tetragonal RuMg2Tb [#99] was studied in r²SCAN, where its density equals 6.13 g cm⁻³ and its density of states at the Fermi level equals 0.442 per eV per atom.
Within r²SCAN, monoclinic VCuO3 [#12] is found to have a density of 4.86 g cm⁻³ and a cohesive energy Ec of 5.27 eV atom⁻¹.
Within r²SCAN, hexagonal SrSb [#194] is found to have a volume of 37.5 Å^3/atom.
Within r²SCAN, trigonal Nb2LiO4 [#164] is found to have a volume of 10.9 Å^3/atom.
Within r²SCAN, orthorhombic Cu4AsTe3 [#42] is found to have a magnetic moment of 0.00 μB per atom.
Within r²SCAN, tetragonal Sn5Li2 [#127] is found to have a magnetic moment of 0.00 μB per atom.
orthorhombic MgSrK2Sb2 [#26] was studied in HSEsol, where its calculated energy gap equals 1.30 eV.
marcasite-type MnSb2 [Pnnm] (no spin) was studied in r²SCAN, where its K0 equals 103 GPa.
Within r²SCAN, tetragonal PdIr5Hf2 [#123] is found to have a volume of 15.4 Å^3/atom.
Within HSE, trigonal HfSrF6 [#163] is found to have a calculated Eg (direct) of 9.14 eV, a density of 3.78 g cm⁻³ and a ΔE vs. competing phases of 14 meV per atom.
LaNi5P3 [Cmcm] was studied in HSE, where its calculated energy gap equals 0.00 eV.
Within PBEsol+DMFT at 600 K, MgCoCl4 [P2/m] (double counting: following, kelvin: 600) is found to have a mean persistent Co moment (DMFT) of 2.9 μB.
Within r2SCAN+rVV10, tetragonal CoCa2O2Br2 [#139] is found to have a volume of 18.1 Å^3/atom.
AgSn3SbTe5 [Cm] was studied in r2SCAN+rVV10, where its formation energy equals -0.20 eV atom⁻¹.
Within r2SCAN+U, Cr2F7 [Imma] is found to have a largest atom-resolved magnetic moment of 2.40 μB, a magnetization of 0.00 T and an energy by which FM order is favored over the best competing order of -5 meV per magnetic atom.
Within r²SCAN, MnRhIr [P4mm] is found to have a largest atom-resolved magnetic moment of 3.53 μB, a magnetization of 0.00 T, an abs((N_↑ − N_↓)/(N_↑ + N_↓)) at EF of 0.0 % and an energy by which FM order is favored over the best competing order of -341 meV per magnetic atom.
Within GGA-PBE, trigonal Be2TbH2 [#164] is found to have a formation energy of -0.23 eV atom⁻¹.
When WSeS (R3m) is measured, the optical gap is 1.77 eV (film, 1 layer, 295 K, micro-photoluminescence peak). rhombohedral WSeS [#160] was studied in r2SCANh, where its calculated energy gap equals 1.78 eV.
Mn3B10 [C2/m] (no spin) was studied in r²SCAN, where its density equals 4.78 g cm⁻³, its cohesive energy Ec equals 5.73 eV atom⁻¹ and its density of states at the Fermi level equals 0.236 per eV per atom.
Within r²SCAN, triclinic RuMnF6 [#2] is found to have a volume of 12.9 Å^3/atom.
Within r2SCAN+D3, triclinic LiCl·6H2O [#2] is found to have a density of 1.50 g cm⁻³ and a ΔE vs. competing phases of 10 meV per atom.
Within r²SCAN, brownmillerite-type Co2Ca2O5 [#46] is found to have a magnetic moment of 0.18 μB per atom.
In the lab, K2PtBr6 (Fm-3m) shows a formation enthalpy of -1040 kJ/mol (single crystal, 298 K). Within r2SCAN+rVV10, K2PtBr6 [R-3] is found to have a formation energy of -1.15 eV atom⁻¹.
Gd2Co7-type Ni7Y2 was studied in r²SCAN, where its formation energy equals -0.34 eV atom⁻¹.
Within DD-r2SCANH with spin-orbit coupling, tetragonal AuLi3C4 [#139] is found to have an Eg^dir − Eg (DD-r2SCANH) of 0.00 eV.
Within r2SCAN+rVV10, monoclinic AgLu5Se8 [#12] is found to have a calculated Eg (direct) of 1.29 eV.
Within r2SCAN+rVV10, triclinic BeSbF5 [#1] is found to have a magnetic moment of 0.00 μB per atom.
Measurements on AgSbS2 (miargyrite, C2/c) find a density of 5.25 g/cm³. Measurements on AgSbS2 (miargyrite, monoclinic, Cc) find a band gap of 1.72 eV (powder, diffuse reflectance spectroscopy). Within HSE, monoclinic AgSbS2 [#15] is found to have a calculated Eg (direct) of 1.25 eV, a density of 5.38 g cm⁻³ and a ΔE vs. competing phases of 45 meV per atom.
Within PBEsol+DMFT at 600 K, paramagnetic, monoclinic Mn5O8 [#12] (double counting: following, kelvin: 600) is found to have a band gap of the paramagnetic state from DMFT of 2.4 eV, a largest persistent on-site moment along one axis in the paramagnetic DMFT solution of 4.8 μB and a max. local √⟨m_z²⟩ (DMFT) of 4.83 μB.
Within r2SCAN+rVV10, orthorhombic VSCl [#59] is found to have a formation energy of -1.39 eV atom⁻¹.
cubic Ti4CsSb12 [#204] was studied in r²SCAN, where its largest atom-resolved magnetic moment equals 0.87 μB, its magnetization equals 0.00 T, its abs((N_↑ − N_↓)/(N_↑ + N_↓)) at EF equals 0.0 % and its energy by which FM order is favored over the best competing order equals -7 meV per magnetic atom.
Within r²SCAN, orthorhombic AuBaRbO2 [#63] is found to have a volume of 21.8 Å^3/atom.